DFT results

Compound & Symmetry & System & Functional & Remark & Result & measured \\
\hline
trigonal ordered TiS$_{0.5}$Se$_{1.5}$ & P3m1 & - & rSCAN & doubtful & DOS within ~0.2 eV of E$_F$ 0.182 states/eV per atom & - \\
orthorhombic ordered In$_{1.5}$Al$_{0.5}$NAs & Cmm2 & same cell size and shape as In$_3$AlN$_2$P$_2$ & SCAN & - & DOS within ~0.2 eV of E$_F$ 0.105 states/eV per atom & - \\
trigonal Hf$_2$CrN$_3$ & P$\bar{3}$m1 & +4.5% equibiaxial strain in (0001) & PBE+rVV10L & - & DOS within ~0.2 eV of E$_F$ 0.347 states/eV per atom; spin polarization near the Fermi level -44.15 %; max. atomic spin moment m$_s$ 1.525 Bohr magnetons; energy difference ΔE with respect to the unstrained lattice 56.27 meV/atom; average of the two in-plane principal stresses (tension taken as positive) 17.83 GPa & - \\
Co & Fm-3m & - & r2SCAN & - & DOS within ~0.2 eV of E$_F$ 0.657 states/eV per atom; average Fermi velocity 5.438 10⁵ m/s; spin polarization near the Fermi level -60.41 %; max. atomic spin moment m$_s$ 1.964 Bohr magnetons & Co (cubic close-packed (fcc), nanocrystalline, Fm-3m): ordered moment = 1.8 μB (film, 21.6 nm, for Co, 300 K, SQUID magnetometry) \\
fcc Al & - & - & PBE & - & DOS within ~0.2 eV of E$_F$ 0.388 states/eV per atom; average Fermi velocity 14.99 10⁵ m/s; shear modulus (VRH average) 32.38 GPa; Hill-averaged Young's modulus 85.38 GPa; elastic stiffness coefficient c$_{11}$ 115.2 GPa; elastic stiffness coefficient c$_{12}$ 60.07 GPa & shear modulus = 26 GPa (typical value), Young's modulus = 69 GPa (bulk), C11 = 108.2 GPa (fcc), C12 = 61 GPa (fcc, single crystal, 298 K) \\
SnTe & Fm-3m & on the lattice of GeTe & PBE & doubtful & DOS within ~0.2 eV of E$_F$ 0.040 states/eV per atom & - \\
V6NiSi & Pm-3 & - & PW91 & - & DOS within ~0.2 eV of E$_F$ 1.779 states/eV per atom; max. atomic spin moment m$_s$ 0.002 Bohr magnetons & - \\
hexagonal Sc$_2$In & P6$_3$/mmc & -1.2% equibiaxial strain in (10$\bar{1}$0) & PBEsol & - & DOS within ~0.2 eV of E$_F$ 1.391 states/eV per atom; energy difference ΔE with respect to the unstrained lattice 2.725 meV/atom; average of the two in-plane principal stresses (tension taken as positive) -1.674 GPa & - \\
C15 MgZn$_2$ & Fd$\bar{3}$m & -3% equibiaxial strain in (001) & MS2 & - & DOS within ~0.2 eV of E$_F$ 0.241 states/eV per atom & - \\
tetragonal TaMoCo$_6$ & P4/mmm & - & PBE & - & DOS within ~0.2 eV of E$_F$ 0.913 states/eV per atom; spin polarization near the Fermi level 8.64 %; max. atomic spin moment m$_s$ 0.270 Bohr magnetons & - \\
Pt3NiGe2Si2 & Pm & +4.5% shear strain between [010] and [100] & r2SCAN & - & DOS within ~0.2 eV of E$_F$ 0.266 states/eV per atom & - \\
cubic CoTiAl & F$\bar{4}$3m & - & LAK & - & DOS within ~0.2 eV of E$_F$ 0.958 states/eV per atom; average Fermi velocity 3.521 10⁵ m/s & - \\
hexagonal NiSe & P63/mmc & -1% biaxial strain in the (0001) plane & PBE+rVV10L & - & DOS within ~0.2 eV of E$_F$ 0.610 states/eV per atom & - \\
ScN & Fm-3m & on the lattice of TiN & revPBE & - & DOS within ~0.2 eV of E$_F$ 0.038 states/eV per atom; shear modulus (VRH average) 227.2 GPa; Hill-averaged Young's modulus 568.6 GPa; elastic stiffness coefficient c$_{11}$ 800.4 GPa; elastic stiffness coefficient c$_{12}$ 171.9 GPa; elastic stiffness coefficient c$_{44}$ 182.4 GPa & - \\
Pd4GeTi & P-6m2 & at 9 GPa & PBE & - & DOS within ~0.2 eV of E$_F$ 0.704 states/eV per atom & - \\
Co2Ag3Cu & P2/m & at 1.5 GPa & PBEsol & - & DOS within ~0.2 eV of E$_F$ 0.920 states/eV per atom; spin polarization near the Fermi level -67.31 %; max. atomic spin moment m$_s$ 1.708 Bohr magnetons & - \\
ZnCdO2 & P4/mmm & +2.4% biaxial strain in the (100) plane & LDA & - & DOS within ~0.2 eV of E$_F$ 0.090 states/eV per atom; energy difference ΔE with respect to the unstrained lattice 10.56 meV/atom; average of the two in-plane principal stresses (tension taken as positive) 6.184 GPa & - \\
cubic Laves phase SrIr$_2$ & - & - & LDA & - & DOS within ~0.2 eV of E$_F$ 1.084 states/eV per atom & - \\
monoclinic Pt$_3$Ni$_3$Ge$_2$Si & Pm & -1.5% equibiaxial strain in (001) & r2SCAN & - & DOS within ~0.2 eV of E$_F$ 0.241 states/eV per atom & - \\
B1 LaSb & - & - & rSCAN & doubtful & DOS within ~0.2 eV of E$_F$ 0.081 states/eV per atom & - \\
rutile-type IrO$_2$ & - & uniaxial strain ∥ [001]: -1% & SCAN & - & DOS within ~0.2 eV of E$_F$ 0.468 states/eV per atom; energy difference ΔE with respect to the unstrained lattice 1.650 meV/atom; uniaxial tensile stress (negative in compression) -5.130 GPa & - \\
nickeline (NiAs) & P63/mmc & - & PW91 & - & DOS within ~0.2 eV of E$_F$ 0.623 states/eV per atom & - \\
B2 CoGa & - & +1% equibiaxial strain in (110) & PBE & - & DOS within ~0.2 eV of E$_F$ 0.640 states/eV per atom; average Fermi velocity 2.650 10⁵ m/s; energy difference ΔE with respect to the unstrained lattice 2.142 meV/atom; average of the two in-plane principal stresses (tension taken as positive) 3.006 GPa & - \\
La2SbBi & R-3m & - & PBEsol & - & DOS within ~0.2 eV of E$_F$ 0.161 states/eV per atom; average Fermi velocity 5.115 10⁵ m/s & - \\